When a sheet of HfZrSn2Se8 (in-plane strain: +1.5%, biaxial) is calculated with rSCAN, the electron work function is 6.17 eV. We ran PET-OMat-S (machine-learned potential) on tetragonal Zn2CdHgS4 (No. 111) and found that its formation enthalpy is -0.58 eV atom⁻¹. When ScTaO4 (Cmc21) (+2.4% uniaxial strain along [100], other dimensions held) is calculated with GGA-PBE, the strain energy E_s is 5.185 meV atom⁻¹ and the longitudinal stress in uniaxial tension (+) or compression (−) is 5.794 GPa. We ran GGA-PBE on CuCo2O4 spinel ((001) plane strained biaxially by +1.6%, remaining dimensions unchanged) and found that its average nearest-neighbor distance is 1.939 angstrom, its distance from oxygen to the closest atom in its first coordination shell is 1.929 angstrom and its maximum first-shell O–neighbour separation r_max is 1.999 angstrom. We ran GGA-PBE on 2H-CuAlO2 (-1.2% (0001) biaxial strain) (remark: without LO-TO splitting) and found that its highest-frequency Γ mode without LO–TO splitting is 827 cm^-1. As measured, unstrained CuAlO2 (delafossite, R-3m) has a highest zone-centre phonon of 767 cm⁻¹ (powder, Raman spectroscopy). When Pd3Au3Sn2 (R-3m) is calculated with GGA-PBE, the volume is 18.1 Å^3/atom. We ran optB88-vdW on monoclinic Hf2Ta3MoC6 (No. 8) and found that its DOS within ~0.4 eV of E_F is 0.322 states/eV per atom. When triclinic ScInSiGeO7 (No. 1) ((001) plane strained biaxially by +2.4%, remaining dimensions unchanged) is calculated with r2SCANh, the theoretical E_g^dir is 4.566 eV. We ran r2SCAN+rVV10 on VNbCN (R3m) and found that its theoretical band gap E_g is 0.00 eV. When D03 Fe3Ga (without spin polarization) is calculated with TPSS (remark: doubtful: it includes the strain energy of another functional's geometry), the E − E_FM (reference started ferromagnetic) is 382.7 meV per Fe atom. We ran PET-OMat-S (machine-learned potential) on MoTe2 (Pnnm) and found that its volume is 24.3 Å^3/atom. When MoTe2 (P63/mmc) is measured, the volume is 24.96 Å³/atom (diffraction). When a sheet of TaSTe (in-plane strain: +2%, biaxial) is calculated with SevenNet-0 (machine-learned potential) (remark: without LO-TO splitting), the highest-frequency Γ mode without LO–TO splitting is 247 cm^-1.